* orthorhombic GaAlAsSb [Pmc2_1], +0.5% biaxial strain parallel to (100): HSE06 hybrid DFT calculated band-gap energy 0.84 eV
* Cd7ZnS8 [P3m1], on the lattice of Cd7ZnSe8: GGA-PBEsol calculated band-gap energy 0.80 eV
* La2Ru2SiGe [Imma]: HSE06 hybrid DFT longitudinal acoustic velocity (polycrystalline average) 4.182 km/s, isotropic aggregate VS 2.446 km/s, Debye characteristic temperature from elastic data 288.9 K
* monoclinic CrAu4 [C2/m], +1.5% biaxial strain parallel to (001): HISS mean density of states in a window of roughly ±0.4 eV centred on EF 0.240 states/eV per atom, highest spin magnetic moment among all atomic sites 4.224 μB, energy relative to the unstrained structure 3.655 meV/atom, mean in-plane stress σ∥ (positive = tensile) 2.203 GPa; vs observed: unstrained CrAu4 (Au4X structure, I4/m): ordered moment 3.2 μB (for Cr, literature magnetic measurement)
* cubic TaNb [Fd-3m]: MACE-MPA-0 (machine-learned potential) lowest Γ-point phonon frequency excluding acoustic modes (imaginary reported as negative) 114.9 cm^-1
* tetragonal Sc2RhNi [P4/mmm]: HSE06 hybrid DFT (remark: without LO-TO splitting) highest phonon wavenumber at q = 0 (without LO–TO splitting) 319 cm^-1
* orthorhombic Zr3MoIr2 [Cmmm], with the lattice vectors of Ti3MoIr2: PET-MAD-S 1.6 (machine-learned potential) (remark: without LO-TO splitting) highest phonon wavenumber at q = 0 (without LO–TO splitting) 297 cm^-1
* tetragonal BaAu2Si2 [I4/mmm]: optPBE-vdW (remark: without LO-TO splitting) highest phonon wavenumber at q = 0 (without LO–TO splitting) 293 cm^-1
* triclinic CsTlCu2BrCl3 [P1]: GGA-PBEsol B0 10 GPa
* tetragonal NaScGeO4 [I-4]: SevenNet-l3i5 (machine-learned potential) C44 25.19 GPa, νH 0.301, longitudinal acoustic velocity (polycrystalline average) 4.643 km/s, isotropic aggregate VS 2.479 km/s, Debye characteristic temperature from elastic data 322.1 K
* rhombohedral MgZnSe2 [R-3m], -2.4% biaxial strain parallel to (10-10): HSE06 hybrid DFT calculated band-gap energy 1.13 eV
* rhombohedral Li3MoO3F3 [R3], at 3 gigapascals: GGA-PBEsol volume per atom 9.8 Å^3/atom